{"compound": "LuCuSSe", "space_group": "#156", "method": "PET-OMat-S+D3(BJ) (machine-learned potential)", "V/N [A^3/atom]": 20.4}
{"compound": "MgCu2GeSe4", "space_group": "#121", "method": "HSE06 hybrid DFT", "V/N [A^3/atom]": 22.8}
{"compound": "YVO4", "space_group": "#125", "method": "DFT-LDA", "V/N [A^3/atom]": 11.2, "observed": "YVO4 (I41/amd): volume = 13.28 Å³/atom (diffraction)"}
{"compound": "Zn2TiSnO6", "space_group": "#146", "method": "MACE-MPA-0 (machine-learned potential)", "V/N [A^3/atom]": 11.4}